Computed values

* Na3BiS4 [#121]: DFT-PBEsol calculated E_g 1.24 eV
* SnPbSi2O8 [#35]: hybrid DFT (HSE06) calculated E_g 2.79 eV
* chalcopyrite MgSiAs2, (001)-plane biaxial strain: -1.5%: hybrid DFT (HSE06) calculated E_g 1.96 eV [experiment: unstrained MgSiAs2 (I-42d): band gap = 1.83 eV]
* Ba2TlTaO6 [Fm-3m], +0.8% uniaxial strain along [001]: hybrid DFT (HSE06) calculated E_g 3.99 eV
* Ni2Ga2Al [#164], (0001)-plane biaxial strain: -1%: DFT (r2SCAN) calculated E_g 0.00 eV
* FeC2N2S2 [#2]: hybrid DFT (HSE06) calculated E_g 2.77 eV [experiment: FeC2N2S2 (C2/m): band gap = 3.2 eV (powder, diffuse reflectance)]
* LaCu2Zn2 [I4/mmm], +2% biaxial strain in the (110) plane: DFT (r2SCAN) calculated E_g 0.00 eV
* anti-ReO3 Cu3N, (001)-plane biaxial strain: +1.5%: PBEsol+D3(BJ) calculated E_g 0.27 eV [experiment: unstrained Cu3N (Pm-3m): band gap = 1.75 eV]
* FeIn2Si [#194]: hybrid DFT (HSE06) (remark: doubtful: it relaxed to a cell whose proportions differ from the given one's by over 8%) calculated E_g 0.00 eV
* LiNbRhTl [#216]: PBE0 calculated E_g 1.96 eV
* Ga2BP3 [#36], uniaxial strain ε = -0.75% along [010]: DFT-PBEsol calculated E_g 1.03 eV
* InTaSe4 [#13]: hybrid DFT (HSE06) (remark: doubtful) calculated E_g 0.25 eV